Computed values

Calculations on tetragonal Ga$_{2}$SbSe$_{4}$ (P4/nnc) with r2SCAN+rVV10 yield a bulk elastic modulus of 27 GPa. Calculations on monoclinic MoN$_{3}$Y (C2/c) with HSE06 hybrid DFT yield a HSE06 minimum same-k energy spacing from the lowest conduction band to the next near the conduction band minimum (up to 5 eV) of 0.00 eV. With r2SCAN meta-GGA, we obtain for monoclinic CuO$_{2}$Ti$_{4}$ (P2$_{1}$/m) (spin polarisation off) a density ρ of 5.57 g/cm³, an energy of cohesion of 5.63 eV per atom and a DOS at the Fermi level of 0.591 per eV per atom. With HSE06 hybrid DFT, we obtain for monoclinic Cu$_{2}$GeSeTe$_{2}$ (Cc) a calculated VBM–CBM gap of 0.19 eV. Calculations on Ag5Al6 (C2/m) with anisotropic Eliashberg theory in r2SCAN yield a superconducting transition temperature from anisotropic Eliashberg theory in r2SCAN, including any correction for spin-orbit coupling of 0.2 K. With r2SCAN+rVV10, we obtain for Mg2TeS (I-42d) a bulk elastic modulus of 49 GPa. With DFT (PBEsol), we obtain for tetragonal CaSe$_{4}$Zn$_{3}$ (I$\bar{4}$2m) (carriers: holes, per-atom: 0.1) (remark: the doped crystal may be unstable) a T$_{c}$ at a hole doping level of 0.1 per atom of 2.8 K, a superconducting T$_{c}$ from an anisotropic calculation at a hole concentration of 0.1 per atom of 2.9 K, a λ$_{ep}$ (hole-doped, 0.1 h⁺/atom) of 0.80 and a logarithmic average phonon frequency ω$_{log}$ at 0.1 holes per atom of 5.8 meV. Calculations on monoclinic GeSTe (P2$_{1}$/c) with r2SCAN+D4 yield a lattice thermal conductivity along the most conductive direction at 300 K (dispersion-corrected r2SCAN) of 1.6 W m-1 K-1. Calculations on tetragonal Pd$_{3}$Zn (P4/mmm) with r2SCAN meta-GGA yield a calculated VBM–CBM gap of 0.00 eV. Calculations on high-temperature clinoenstatite (MgO$_{3}$Si) with Boltzmann equation in r2SCAN yield a coherence fraction κ$_{C}$/(κ$_{P}$ + κ$_{C}$) at 300 K from r2SCAN BTE calculations of 7.44 %, an anisotropy factor κ$_{lat}$(max)/κ$_{lat}$(min) at T = 300 K from the BTE with the r2SCAN meta-GGA of 1.93, a lowest directional κ$_{L}$ at 300 K (r2SCAN, phonon BTE) of 6.26 W m-1 K-1, a mode-averaged phonon linewidth normalized by frequency at 300 K with the r2SCAN meta-GGA of 1.5 % and an average κ$_{L}$ at 300 K (BTE, r2SCAN) of 8.42 W m-1 K-1. Experimentally, MgO3Si (enstatite, Pbca) has a thermal conductivity of 4.47 W/(m K) (293 K). Calculations on monoclinic HgTe$_{3}$Zn$_{2}$ (Cc) with r2SCAN+rVV10 yield a phononic thermal conductivity κ$_{ph}$ parallel to the crystallographic a axis at 300 K from the BTE at the r2SCAN level of 1.75 W m-1 K-1, a lattice thermal conductivity along the b axis at 300 K (BTE, r2SCAN) of 1.46 W m-1 K-1, a c-axis phonon thermal conductivity κ$_{ph}$ at T = 300 K (Boltzmann transport equation, r²SCAN meta-GGA) of 1.75 W m-1 K-1, a Λ at κ$_{cum}$/κ$_{L}$ = 0.5 (r2SCAN phonon BTE, 300 K) of 95.0 nm, an isotope-pure κ$_{ph}$ at T = 300 K, averaged over directions (BTE, r2SCAN) of 1.68 W m-1 K-1 and a four-phonon scattering fraction for heat-carrying modes at 300 K from the Boltzmann transport equation with r2SCAN of 24.2 %. With optB86b-vdW, we obtain for hexagonal CaIn$_{2}$ (P6$_{3}$/mmc) a calculated VBM–CBM gap of 0.00 eV. With r2SCAN meta-GGA, we obtain for Mn4FeGa (Amm2) (remark: the magnetic order is undecided) a net spin moment of 0.00 μB/atom. With r2SCAN meta-GGA, we obtain for tetragonal Bi$_{16}$O$_{25}$ (I$\bar{4}$2m) an average volume per atom of 16.6 Å3/atom. With r2SCAN meta-GGA, we obtain for Rb2AgCrCl6 (Fm-3m) an enthalpy of formation of -1.69 eV per atom. Calculations on In2SbP (P-4m2) (temperature: 300) with Boltzmann equation in r2SCAN+rVV10 yield an average κ$_{lat}$ (r2SCAN+vdW, 300 K) of 9.27 W m-1 K-1, a lowest directional κ$_{L}$ at 300 K (r2SCAN, phonon BTE) of 6.87 W m-1 K-1, an anisotropy factor κ$_{lat}$(max)/κ$_{lat}$(min) at T = 300 K from the BTE with the r2SCAN meta-GGA of 1.52, a mean relative phonon linewidth at 300 K (BTE, r2SCAN) of 0.91 % and a coherence fraction κ$_{C}$/(κ$_{P}$ + κ$_{C}$) at 300 K from r2SCAN BTE calculations of 0.54 %. Calculations on Cd2SiS4 (I-42m) with PBEsol, with the gap widened to HSE06's yield an ε$_{∞}$ (scissor-corrected to the HSE06 gap) of 4.7 and a static permittivity ε$_{s}$ (HSE06-corrected band gap) of 8.5. With r2SCAN+rVV10, we obtain for Sr14Sn3As12 (R3) a calculated VBM–CBM gap of 1.21 eV. Calculations on cubic AuPd$_{6}$Te (Fm$\bar{3}$m) with r2SCAN, intrinsic part, bands filled at 300 K yield a collinear spin Hall conductivity from r2SCAN with spins parallel to the spin current of 0 ħ/e S/cm and a spin Hall conductivity (r2SCAN) of 370 ħ/e S/cm. Calculations on orthorhombic CaO$_{11}$Sn$_{5}$ (Cmcm) with r2SCAN meta-GGA yield a density ρ of 5.74 g/cm³, an energy relative to competing phases of 109 meV atom⁻¹ and an energy of cohesion of 4.87 eV per atom. With r2SCANh, we obtain for orthorhombic Cs$_{2}$Mg$_{3}$Te$_{4}$ (Ibam) a net spin moment of 0.00 μB/atom. With isotropic Eliashberg theory in r2SCAN, we obtain for hexagonal Ag$_{2}$Au$_{3}$Ba$_{3}$ (P$\bar{6}$2m) a T$_{c}$ obtained from the isotropic Eliashberg equations with the r²SCAN functional of 0.0 K. With Boltzmann equation in the hybrid HSE06, we obtain for strontianite (SrCO3) (Pnma) a relative coherence contribution to the lattice thermal conductivity at 300 K (HSE06) of 11.99 %, a lattice thermal conductivity anisotropy ratio κ$_{max}$/κ$_{min}$ at 300 K (BTE, HSE06) of 1.02, a lattice thermal conductivity along the least conductive direction at 300 K (BTE, HSE06) of 2.50 W m-1 K-1, a mode-averaged phonon linewidth normalized by frequency at 300 K with the HSE06 hybrid functional of 3.9 % and a direction-averaged lattice thermal conductivity κ$_{lat}$ at 300 K from the HSE06 phonon BTE of 2.52 W m-1 K-1. Experimentally, SrCO3 (Pnma) has a thermal conductivity of 1.34 W/(m K) (polycrystal, 99% dense, 304 K, steady state). Calculations on AgCoZr4 (P4/mmm) with r2SCAN meta-GGA yield a root-mean-square Fermi speed ⟨v_F²⟩^(1/2) of 3.93 10⁵ m/s, a plasma frequency ω$_{p}$ along a of 3.65 eV, an unscreened plasma frequency along b of 3.65 eV and an unscreened plasma frequency along c of 1.90 eV. Calculations on orthorhombic Be$_{2}$MgTe$_{3}$ (Cmc2$_{1}$) with r2SCAN with the gap of HSE06, with independent particles yield a maximum refractive index over all polarization directions at a wavelength of 1550 nm of 2.52. With r2SCAN meta-GGA, we obtain for orthorhombic B$_{4}$CrSm (Pbam) (spin polarisation off) a density ρ of 6.73 g/cm³. Calculations on rhombohedral KS$_{2}$Sm (R$\bar{3}$m) with DD-r2SCANH (remark: 4f levels left out) yield a calculated VBM–CBM gap of 3.93 eV. Calculations on hexagonal Al$_{3}$Ni$_{2}$Y (P6/mmm) with r2SCAN meta-GGA yield a net spin moment of 0.00 μB/atom. With r2SCAN meta-GGA, we obtain for the (10$\bar{1}$4) rhombohedral CNTi$_{2}$ surface (R$\bar{3}$m) a WF of 3.41 eV. Calculations on tetragonal ZrOS (P4/nmm) with r2SCAN+rVV10 yield a bulk elastic modulus of 184 GPa. Calculations on orthorhombic C$_{2}$HfZr$_{2}$ (Fddd) with r2SCAN, from the optical spectrum yield a free-carrier plasma energy of 2.74 eV. Calculations on tetragonal ordered Mg$_{0.5}$Cd$_{0.5}$SnP$_{2}$ (I$\bar{4}$) with r2SCAN+rVV10 yield a phononic thermal conductivity κ$_{ph}$ parallel to the crystallographic a axis at 300 K from the BTE at the r2SCAN level of 14.57 W m-1 K-1, a lattice thermal conductivity along the b axis at 300 K (BTE, r2SCAN) of 14.57 W m-1 K-1, a c-axis phonon thermal conductivity κ$_{ph}$ at T = 300 K (Boltzmann transport equation, r²SCAN meta-GGA) of 14.57 W m-1 K-1, a Λ at κ$_{cum}$/κ$_{L}$ = 0.5 (r2SCAN phonon BTE, 300 K) of 314.8 nm, an isotope-pure κ$_{ph}$ at T = 300 K, averaged over directions (BTE, r2SCAN) of 15.33 W m-1 K-1 and a four-phonon scattering fraction for heat-carrying modes at 300 K from the Boltzmann transport equation with r2SCAN of 14.6 %.